ScCo$_{4}$Sn$_{2}$Ge$_{4}$ (I$\bar{4}$2m, no. 121) by r²SCAN+rVV10 => cell volume per atom 15.7 Å³ per atom
YWN$_{3}$ (R3c, no. 161), Y$_{\mathrm{W}}$ (q = 0), 40-atom supercell by mBEEF => total magnetization of the cell 3 μ_B, maximum local spin moment 0.348 μ_B
Cd4HgS4Se (Cm), (010) surface, 8.3 Å film by r2SCAN => surface energy σ 0.38 J m⁻²
CdZnGe2As4 (I-4), Ga substituting for Ge (site 2 of 2), 1 in 8 by r2SCAN => substitutional energy -0.22 eV
ThNiSi (I4$_{1}$md, no. 109) by r2SCAN => unit-cell edge length a 4.085 Å, c 13.95 Å, crystallographic density D$_{x}$ 9.095 g/cc, avg. NN distance r$_{NN}$ 2.562 Å, smallest interatomic separation 2.329 Å [observed: a = 4.07, c = 14.09 Å (polycrystal)]
La2Y4Sn3O2 (I4/mmm), neutral Y-on-Sn antisite (8-fold site), 33-atom cell by PBEsol (remark: doubtful: the average over energy may be far from the value at the Fermi level itself, and can even change the other way) => electronic density of states near the Fermi level (within about 0.4 eV) 0.760 states/eV per atom
(10$\bar{1}$0)-oriented CaPd$_{2}$Sn surface (P6$_{3}$/mmc, no. 194), film 7.9 angstroms in thickness by HSE12 => WF 3.40 eV
Ga$_{2}$AlN$_{3}$ (Pm, no. 6), Va$_{\mathrm{N}}$ (q = 0) (site 3 of 6), 24-atom supercell, referenced to the pure elements by LAK (remark: doubtful: it includes the strain energy of another functional's geometry) => formation energy 4.46 eV
Mg$_{2}$Cd$_{3}$Se$_{3}$Te$_{2}$ (Cm, no. 8), Cd$_{\mathrm{Te}}$ (q = 0) (next to 1 Cd and 3 Mg), 30-atom supercell by LDA (remark: doubtful: the moment doesn't fit the electron count, so bands are partly filled on this k-mesh) => total magnetization of the cell 1.146 μ_B, maximum local spin moment 0.101 μ_B
Cd$_{2}$GeAs$_{4}$ (Pnma, no. 62) by r²SCANh => calculated largest eigenvalue gap in the neighborhood of the Fermi level 0.801 eV, calculated occupied-unoccupied gap 0.801 eV
(010)-oriented V$_{3}$Cu surface (Cmmm, no. 65), film 5.8 angstroms in thickness by HISS => calculated band-gap energy 0.00 eV
Sc2SbS (R-3m) by SevenNet-l3i5 (machine-learned potential) => B$_{0}$ 89 GPa
(010)-oriented Sc$_{7}$Co$_{2}$S$_{2}$ surface (Imm2, no. 44), film 6.8 angstroms in thickness by HSE12s => WF 3.79 eV
GeS2 (P42/nmc), C substituting for S, 1 in 16 by SCAN+rVV10 => total magnetization of the cell 2 μ_B, maximum local spin moment 0.868 μ_B
iron tetraphosphide, slab cut parallel to the (110) plane, ca. 9 Å thick, outermost phosphorus exchanged for antimony by mBEEF => electron affinity (EA) 3.97 eV
B1 niobium monocarbide by PET-OMat-S (machine-learned potential) => longitudinal wave velocity of the polycrystalline aggregate 7.961 km/s, v$_{t}$ (polycrystal) 4.434 km/s, Debye temperature from elastic constants 652.6 K [observed: Debye temperature = 742 K (from elastic constants, per gram-atom of alloy)]
Ba$_{4}$In$_{2}$O (P2$_{1}$/m, no. 11), B$_{\mathrm{O}}$, sublattice concentration 1/4 by r2SCAN => unit-cell edge length a 8.647 Å, b 7.565 Å, c 8.898 Å, ⟨d$_{NN}$⟩ (dopant site, 4-fold coordination) 2.798 Å, relative change in mean atomic volume -1.256 %
CaCo$_{6}$As$_{4}$ (P$\bar{6}$m2, no. 187), Ir$_{\mathrm{Co}}$ (11-fold site), sublattice concentration 1/18 by r2SCAN => unit-cell edge length a 6.790 Å, c 3.634 Å, ⟨d$_{NN}$⟩ (dopant site, 11-fold coordination) 2.642 Å, relative change in mean atomic volume 1.273 %
HfO2 (Pca21), Y substituting for Hf, 25% Y by r2SCAN => total magnetization of the cell 1 μ_B, maximum local spin moment 0.276 μ_B
strontium dialuminate (C2/c, no. 15) by r2SCAN => E$_{f}$ -3.32 eV/atom
Fe5Co2Rh (I4/mmm) by LDA => cell volume per atom 11.2 Å³ per atom
SrMg3SnN4 (Cm), (010) surface, 6.9 Å film by optPBE-vdW => electron affinity (EA) 3.88 eV
(110)-oriented TaCoCuAl surface (P4mm, no. 99), film 4.0 angstroms in thickness by r2SCAN => WF 4.53 eV
Li$_{2}$H$_{6}$S$_{3}$O (Cm, no. 8) by HSE06+D3 => effective mass of electrons 0.58 mₑ